Calculated properties

r²SCAN predicts that 4H-SiC has a mean atomic volume of 10 Å3/atom. When SiC (R3m) is measured, the volume is 10.33 Å³/atom (diffraction). MACE-MPA-0 (machine-learned potential) predicts that orthorhombic HfTi₂NbSi₄ (Pmmm, No. 47) (-2.4% biaxial strain in the (001) plane) has a mean atomic volume of 15 Å3/atom. GGA-PBEsol gives MnCrAsCl (P3m1) (at 4 GPa) a unit-cell parameter a of 3.511 Å, a c-axis length of 5.988 Å, a theoretical density of 5.644 g/cm³, an avg. NN distance r_NN of 2.473 Å and an average distance from the Cr site to its 7 nearest neighbors of 2.534 Å. r²SCAN gives antifluorite K₂ReBr₆ (-1.2% biaxial strain in the (001) plane) (remark: not the ground state) a mean atomic volume of 31 Å3/atom. In experiments on unstrained K2ReBr6 (Fm-3m), the volume is 31.65 Å³/atom (diffraction). GGA-PBE predicts that rhombohedral Na₂SnWO₆ (R3̄, No. 148) (-0.75% biaxial strain in the (0001) plane) has a theoretical min. direct gap of 3.066 eV. PBE+D3(BJ) predicts that hexagonal WS₃ (P6/mmm, No. 191) has a mean atomic volume of 27 Å3/atom. GGA-PBEsol predicts that InAl3O6 (R3) (+2.4% biaxial strain in the (0001) plane) has a unit-cell parameter a of 5.084 Å, a c-axis length of 13.13 Å, a theoretical density of 4.946 g/cm³, an avg. NN distance r_NN of 1.925 Å, a shortest bond length from In to its first coordination sphere of 2.092 Å and a longest In–neighbour distance in the first coordination sphere of 2.303 Å. GGA-PBEsol gives γ-Si3N4 (Fd-3m) (at 6 GPa) a theoretical min. direct gap of 3.378 eV. Experiment gives Si3N4 (cubic spinel, Fd-3m) at ambient pressure a band gap of 4.8 eV (powder, soft X-ray absorption and emission spectroscopy). GGA-PBE gives cubic Ag₃Sn (Pm3̄m, No. 221) (on the lattice of Pt3Sn) (remark: without LO-TO splitting) a highest phonon wavenumber at q = 0 (without LO–TO splitting) of 195 cm⁻¹. r²SCAN+D3(BJ) gives triclinic ordered Sb₂Se₀.₅Te₂.₅ (P1, No. 1) (+3% biaxial strain in the (100) plane) a strain energy per atom of 9.301 meV per atom and a mean in-plane stress σ_∥ (positive = tensile) of 1.420 GPa. GGA-PBEsol predicts that InAl5Sb6 (P3m1) has an E_form of -0.1 eV per atom. GFN1-xTB (tight binding) predicts that an isolated sheet of TiSe₂ (+1.5% biaxial strain in its plane) has a strain energy per atom of 2.617 meV per atom and an average in-plane stress σ_2D (+ tensile, − compressive) of 0.547 N/m.